Calculated properties

Crystal  Symmetry  Case  Method  Remark  Computed band gap [eV]  measured
In4GaP2As3  R3m  -  r2SCAN  doubtful: the gap is so narrow that the bands may be crossed or inverted  0.13  -
TaNbMo  P3m1, #156  -  PBE  -  0.00  -
PbIn2ZrO6  R32, #155  under 1.5 GPa  HSE06@PBE  -  3.31  -
Sn2S3Se  Pm, #6  +3% isotropic strain within the (100) plane  LDA  -  0.50  -
Sc2V2PdCu  P4/mmm, #123  -  PBE  -  0.00  -
Ge2COS  Cc, #9  +0.75% isotropic strain within the (001) plane  PBE0@PBE  -  3.12  -
HfTi5C3N3  Cm, #8  +1.2% isotropic strain within the (100) plane  vdW-DF-cx  -  0.00  -
ZrSnO4  C2, #5  fixed GeSnO4 cell  HSE06  -  4.31  -
TaVO5  P2/m, #10  -  HSE06  -  1.55  -
lead(II) chloride  Cmce, #64  -  PBE0@PBE  -  4.56  PbCl2 (orthorhombic, Pnma): band gap 4.88 eV (298 K)
ruthenium monosilicide  P213, #198  fixed FeSi cell  HSE06  doubtful: the step to a band edge, which was taken from another method's bands, may not hold here  0.41  -
RbAgF3  Pm-3m, #221  -  LDA  -  0.00  -
SrCaZr2O6  P4/mmm, #123  -  PBEsol  -  3.28  -
Hf4Zr3Mn  Pmm2, #25  -  PBE  -  0.00  -
SbNbO4  Pna21, #33  +0.5% isotropic strain within the (001) plane  HSE06@PBE  -  4.11  unstrained SbNbO4 (Pna21): band gap 3.1 eV (powder)
anti-Ruddlesden-Popper Ca4P2O  -  -  HSE06@PBE  -  2.24  -
Cu5ZnO6  Amm2, #38  -  r2SCAN  -  0.00  -
AlIn3P4  P-43m  -1% uniaxial strain along [110]  optB88-vdW  -  1.16  AlIn3P4 (alloy, P63mc): band gap 2.05 eV (nanostructure, 300 K, cathodoluminescence)
GeSi5C6  P3m1  on the lattice of SnSi5C6  HSE06@PBE  -  2.59  -
LaLuAl2O6  I-42m  -0.75% biaxial strain in the (001) plane  AM05  -  3.72  -
Ga2AlPAs2  I-4m2  +3% biaxial strain in the (001) plane  r2SCAN  -  1.33  -
WMoS4  P-6m2  +1.5% biaxial strain in the (0001) plane  r2SCAN+rVV10  -  0.68  unstrained WMoS4 (alloy, P63/mmc): band gap 1.4 eV (photoluminescence at ambient conditions)
Cd4S3Se  P-43m  -2% uniaxial strain along [110]  HSE06@PBE  -  1.63  -
FeTeSe  Pmn21, #31  uniaxial [010] strain of -0.75%  B3LYP  -  1.84  -
MgZnSe2  P3m1, #156  +1.6% isotropic strain within the (0001) plane  PBEsol  -  1.44  -
Sc2Ge2Te5  P-3m1, #164  -  r2SCAN  -  0.73  -
CrPCl  -  nanosheet, in-plane uniaxial ε = +3%, ⊥ shortest lattice translation, other dimensions kept constant  HSEsol  -  1.70  -
zinc-blende CdSe  F-43m  -  RPBE  -  0.63  band gap 1.7 eV (sphalerite, 300 K, direct)
WMo  Ama2, #40  -  PBEsol  -  0.00  -
SnGe3Te4  Cm, #8  -  GW (G0W0 from PBE)  -  0.35  -
WMoS3Se  P3m1, #156  -1.5% isotropic strain within the (0001) plane  GLLB-SC  -  1.21  -
α-gallium nitride  -  -  HSE06@PBE  -  3.21  band gap 3.39 eV (2H, 300 K)